First-principles data

- L12 Au3Ni [Pm-3m], at 2 GPa: EAM (force field) volume 15.4 Å³ per atom
- Mg2SSe [P3m1], -1% uniaxial strain along [0001]: GGA-PBEsol mean transverse strain 0.326 %
- Ga2AlP2Sb [P3m1]: GGA-PBE lowest optical phonon at the zone centre (negative if imaginary) 51.41 cm⁻¹
- 2H-AlN: DFT-LDA volume 10.2 Å³ per atom [observed: volume = 10.43 Å³/atom (diffraction)]
- orthorhombic AlGaInSb3 [Imm2, No. 44], under biaxial strain of -1% in the (100) plane: GGA-PBEsol volume 30.4 Å³ per atom
- Fe4P [P-43m]: PET-OMat-S (machine-learned potential) formation energy 0.52 eV per atom
- WMo2 [P-3m1], +2.4% biaxial strain in the (0001) plane: AM05 density of states within about 0.2 eV of the Fermi level 0.583 states/eV per atom, mean Fermi velocity 7.031 10⁵ m/s
- B20 AlPt [P2_13, No. 198]: vdW-DF-C09 (remark: doubtful) density of states within about 0.2 eV of the Fermi level 0.179 states/eV per atom
- zinc-blende CuCl [F-43m, No. 216]: GFN1-xTB (tight binding) hole mass (harmonic mean over directions) 2.398 m_e [observed: hole mass = 2 m_e (experimental value from a literature table)]
- tetragonal Al2ScLaO6 [P4/mmm, No. 123], fixed LaYAl2O6 cell: r2SCAN+D3(BJ)-ATM mean electron effective mass 0.86 electron masses
- hexagonal MoW3S8 [P-6m2, No. 187]: rev-vdW-DF2 density 6.970 g/cm³, mean distance to the nearest neighbour 2.415 Å, lattice constant a 3.169 Å, lattice constant c 24.76 Å, mean distance from the S site to its 3 nearest neighbours 2.415 Å
- trigonal Ag2LiF6 [P321, No. 150]: GGA-PBEsol lattice constant a 5.358 Å, lattice constant c 4.789 Å, density 4.695 g/cm³, mean distance to the nearest neighbour 1.975 Å
- orthorhombic GeSi2C2Sn [Imm2, No. 44], under biaxial strain of +0.75% in the (010) plane: PET-OMat-S (machine-learned potential) volume 15.5 Å³ per atom
- rhombohedral Ni2CoMn [R3m, No. 160]: GGA-PBEsol density 8.705 g/cm³, mean distance to the nearest neighbour 2.384 Å, lattice constant a 3.965 Å, lattice constant c 19.44 Å, mean distance from the Mn site to its first shell of neighbours 2.531 Å
- hexagonal ReSbBr [P-6m2, No. 187]: optB88-vdW (remark: doubtful: it includes the strain energy of another functional's geometry) formation energy 0.48 eV per atom
- ScGaO3 [R3c], on the lattice of InGaO3: r2SCANh theoretical smallest direct gap 5.020 eV
- tetragonal NbLaSr2O6 [I4/m, No. 87]: revTPSS mean electron effective mass 0.91 electron masses
- MnCrP2 [P-3m1]: GGA-PBE formation energy -0.51 eV per atom
- tetragonal SmNaS2 [P4/mmm, No. 123], -2.4% biaxial (001) strain at constant perpendicular cell length: GGA-PBE mean distance to the nearest neighbour 2.792 Å, shortest distance from Na to its first shell of neighbours 2.792 Å, longest distance from Na to its first shell of neighbours 2.824 Å
- cubic SnSrO3 [Pm-3m, No. 221]: PET-OMat-S+D3(BJ) (machine-learned potential) volume 13.7 Å³ per atom [observed: SnSrO3 (Pnma): volume = 13.07 Å³/atom (diffraction)]
- tetragonal TiGdO2S [P4/mmm, No. 123]: r2SCAN+rVV10 (remark: doubtful) density of states within about 0.2 eV of the Fermi level 0.561 states/eV per atom, spin polarisation near the Fermi level -48.39 %
- MgTa2O6 [P42/mnm]: HSE06 hybrid DFT theoretical smallest direct gap 4.405 eV [observed: band gap = 4.28 eV (absorption edge in optical transmission)]
- trigonal VWS3Se [P3m1, No. 156]: PBE+D3(BJ) formation energy -0.88 eV per atom
- HfGeSi2O8 [I-4m2]: HSE06@PBE theoretical band gap 2.90 eV
- tetragonal NbRuBa2O6 [P4/mmm, No. 123]: GGA-PBE (remark: doubtful) spin polarisation near the Fermi level -40.90 %
- tetragonal TaScO4 [P-4m2, No. 115]: MACE-MPA-0 (machine-learned potential) volume 10.8 Å³ per atom
- monoclinic AlGaSe3 [Cm, No. 8]: MACE-MPA-0 (machine-learned potential) volume 23.2 Å³ per atom
- monoclinic ZrHfGe2O8 [Cm, No. 8], fixed HfZrTi2O8 cell: GGA-PBEsol lowest optical phonon at the zone centre (negative if imaginary) 104.0 cm⁻¹, mean electronic relative permittivity 4.193, long-wavelength refractive index (mean over directions) 2.048
- trigonal ZrHfSSe3 [P3m1, No. 156]: PET-OMAD-S+D3(BJ) (machine-learned potential) lowest optical phonon at the zone centre (negative if imaginary) 36.16 cm⁻¹
- CuO [P42/mmc], on the lattice of AgO: GGA-PBEsol density of states within about 0.2 eV of the Fermi level 0.623 states/eV per atom, mean Fermi velocity 2.747 10⁵ m/s, elastic constant C11 54.66 GPa, elastic constant C12 17.68 GPa, elastic constant C13 -3.13 GPa, elastic constant C33 139.6 GPa
- AsSbSe3 [Pnma]: PBE+D3(BJ) theoretical band gap 0.41 eV
- monoclinic NiPtZr2Si4 [Pm, No. 6], under biaxial strain of -1% in the (001) plane: GGA-PBE lattice constant a 5.253 Å, lattice constant b 3.936 Å, lattice constant c 5.856 Å, density 7.524 g/cm³, mean distance to the nearest neighbour 2.521 Å, shortest distance from Ni to its first shell of neighbours 2.409 Å